Computed values

Formula & Symmetry & System & Method & Cell volume per atom [Å3/atom] & experimental value \\
\hline
PtCoNiPdSi$_{8}$ & R3m & - & r2SCAN+rVV10 & 14.2 & - \\
CaF$_{2}$ & P4$_{2}$/mnm & +2.4% isotropic strain within the (001) plane & PW91 & 16.6 & unstrained CaF2 (Fm-3m): volume 13.59 Å³/atom (298 K, diffraction) \\
ordered Sn$_{0.5}$Ge$_{0.5}$S$_{1.5}$Se$_{0.5}$ & P1 & +1.5% isotropic strain within the (001) plane & SevenNet-l3i5 (machine-learned potential) & 29.8 & - \\
LaIr$_{3}$Si$_{2}$ & P6/mmm & - & revTPSS & 16.6 & - \\